First-principles data

Q: What does revPBE+D3 give for α-ThSi2-type LaSi$_{2}$?
A: The E$_{form}$ is -0.76 eV atom⁻¹.
Experimentally, it has a formation enthalpy of -0.642 eV/atom (298 K).

Q: What does HSE06+D3 give for Cl$_{4}$Zr (P2/c, #13)?
A: The V/N is 26.9 Å³/atom.
When it is measured, the volume is 27.82 Å³/atom (diffraction).

Q: What does optB86b-vdW give for TiS3 (P21/m)?
A: The lattice parameter along the a axis is 4.972 Å, the lattice parameter b is 3.392 Å, the unit cell dimension c is 8.793 Å and the beta is 97.22 deg.
Experiment gives it a = 4.948, b = 3.379, c = 8.748 Å (single crystal, single-crystal X-ray diffraction, on the paper's own axes).

Q: What does r2SCAN+rVV10 give for LiMgO$_{4}$V (Cmcm, #63)?
A: The V/N is 10.6 Å³/atom.
Measurements on it find a volume of 10.80 Å³/atom (293 K, diffraction).